First-principles data

Formula, Symmetry, System, Theory, Remark, Result, measured
rhombohedral Cr4MgS8, R3m, -, LDA, -, magnetization M 0.77 μB/atom, -
L12 Co3Ti, -, -, r2SCAN, doubtful, "near-Fermi-level density of states (DOS, window half-width ≈ 0.2 eV) 0.812 states/eV per atom; average band velocity magnitude at EF 2.883 10⁵ m/s; spin polarization near the Fermi level -91.31 %; maximum site-projected spin moment 1.254 Bohr magnetons", -
InGaMgO4, R3m, +3.6% shear strain between [1-100] and [0001], LDA, -, calculated direct band gap 2.437 eV, -
monoclinic HfSn2GeSi2N8, Pm, "(001) biaxial strain, ε = -1.6%", LDA, -, cell volume per atom 13.1 A^3/atom, -
orthorhombic NiPtSi2, Pmc2_1, +1% strain applied along the [010] axis, PBE, -, lattice constant a 3.460 Å; length of lattice vector b 5.913 Å; c lattice constant 5.399 Å; density ρ 9.317 g/cm3; average nearest-neighbor distance 2.342 Å; shortest center-to-vertex distance in the Pt coordination polyhedron 2.399 Å, -
tetragonal TiSnSr2O6, P4/mmm, -, PBEsol, -, formation energy -2.79 eV per atom, -
trigonal SnHfS4, P3m1, "(0001) biaxial strain, ε = +2%", PBE, -, mh* (harmonic average over directions) 0.730 m₀, -
tetragonal Co4Sc4Ge5Si2, I4/mmm, -, PBE, -, "calculated band gap on the k-point mesh, which may exceed the true gap (0 if below 0.1 eV) 0.00 eV", -
orthorhombic AuRbSe, Cmcm, shear strain of +3% between the [001] and [010] directions, GW (G0W0 from PBE), -, calculated direct band gap 3.141 eV, -
10H-zinc(II) sulfide, -, -3% strain applied along the [11-20] axis, PBEsol, -, lattice constant a 3.793 Å; c lattice constant 31.11 Å; density ρ 4.268 g/cm3; average nearest-neighbor distance 2.306 Å; shortest center-to-vertex distance in the S coordination polyhedron 2.306 Å; maximum distance from S to its first-shell neighbors 2.318 Å, "unstrained ZnS (wurtzite 10H, P63mc): a = 3.824, c = 31.2 Å; unstrained ZnS (α (hexagonal), P63mc): density 4.09 g/cm³ (theoretical density)"
tetragonal SnPb2GeF8, P4mm, -, r²SCAN+rVV10, -, density ρ 6.969 g/cm3; average nearest-neighbor distance 2.224 Å; lattice constant a 4.200 Å; c lattice constant 10.23 Å; mean distance between the lead site and the 4 closest atoms 2.500 Å, -
tetragonal Hf2CaSrO6, P4/mmm, -, HSE06@PBE, -, calculated energy gap 5.52 eV, -
rhombohedral GaInS2, R3m, -, PET-OMat-S+D3(BJ) (machine-learned potential), -, formation energy -0.63 eV per atom, -
monoclinic Ni3PdSi4, Pm, -, MACE-MPA-0 (machine-learned potential), -, cell volume per atom 12.8 A^3/atom, -
MoS3, -, sheet, GLLB-SC, -, mh* (harmonic average over directions) 1.360 m₀, -
rhombohedral LiF2H, R-3m, "(0001) biaxial strain, ε = +2%", PBE, -, lowest optical-branch frequency at the BZ center (negative for an imaginary mode) 147.4 cm-1; average ε∞ 1.881; long-wavelength index of refraction (isotropic average) 1.372; extraordinary minus ordinary refractive index 0.097, "unstrained LiF2H (R-3m): refractive index 1.319 (at 589 nm, middle principal value)"
rhombohedral Sn2CdZnO6, R3, -, MACE-MPA-0 (machine-learned potential), -, compression modulus 129 GPa, -
monoclinic GeSi7, Pm, "uniaxial [001] strain of +2.4%, laterally clamped", r2SCAN, -, average nearest-neighbor distance 2.375 Å; shortest center-to-vertex distance in the Ge coordination polyhedron 2.399 Å; maximum distance from Ge to its first-shell neighbors 2.426 Å, -
zinc-blende CdS, F-43m, "+3% uniaxial strain along [001], other dimensions held", GW (G0W0 from PBE), -, calculated direct band gap 1.812 eV, "unstrained CdS (sphalerite, F-43m): band gap 2.42 eV (298 K)"
rhombohedral AlInSc2O6, R3, "(0001) biaxial strain, ε = +2%", r2SCAN, -, lattice strain perpendicular to the (0001) planes -1.664 %, -
trigonal HfCuN2, P3m1, -3% strain applied along the [0001] axis, PBE, -, lattice constant a 3.276 Å; c lattice constant 5.045 Å; density ρ 9.565 g/cm3; average nearest-neighbor distance 2.004 Å; shortest center-to-vertex distance in the Cu coordination polyhedron 1.905 Å; maximum distance from Cu to its first-shell neighbors 2.090 Å, -
tetragonal Pt2Ti2SiGe, P-4m2, "uniaxial [100] strain of -3.6%, laterally clamped", PBEsol, -, average nearest-neighbor distance 2.494 Å; shortest center-to-vertex distance in the Pt coordination polyhedron 2.477 Å; maximum distance from Pt to its first-shell neighbors 2.553 Å, -
rhombohedral CrSmBa3Te6, R-3c, -, PBE, -, formation energy -1.59 eV per atom, -
tetragonal NiCoHfSi2, P4/nmm, -, PBEsol, -, formation energy -0.84 eV per atom, -
B2 AuMn, Pm-3m, -, PBEsol, not the ground state, compression modulus 134 GPa, -
HfZrNbN3, P3m1, +1% biaxial strain in the (0001) plane, PET-OMat-S (machine-learned potential), -, energy relative to the unstrained structure 2.526 meV/atom; direction-averaged in-plane stress σip (positive for tension) 3.531 GPa, -
hexagonal WMoS4, P-6m2, "(0001) biaxial strain, ε = +0.8%", rev-vdW-DF2, -, mh* (harmonic average over directions) 0.694 m₀; energy relative to the unstrained structure 1.836 meV/atom; direction-averaged in-plane stress σip (positive for tension) 2.209 GPa, -
trigonal ScLa3O6, P3m1, -, PBE0, -, calculated energy gap 5.82 eV, -
hexagonal NbHfN2, P-6m2, -, PBE, -, cell volume per atom 11.2 A^3/atom, -
MgZnO2, P3m1, at 5 GPa, PBE+D3, -, calculated energy gap 1.76 eV, Mg0.5Zn0.5O (alloy): band gap 4.5 eV (film)
Fe2Co3Au3, P4mm, -, PET-OMat-S (machine-learned potential), -, formation energy 0.10 eV per atom, -
m-zirconium oxide, -, "(001) biaxial strain, ε = -1.5%", PBEsol, -, cell volume per atom 11.5 A^3/atom, "unstrained ZrO2 (P21/c): volume 11.73 Å³/atom (298 K, diffraction)"